Computed values

[r2SCAN+rVV10] NiAs-type PtSn (space group P6_3/mmc, no. 194): cell volume per atom = 20.1 Å³/atom [observed: volume = 19.91 Å³/atom (diffraction)]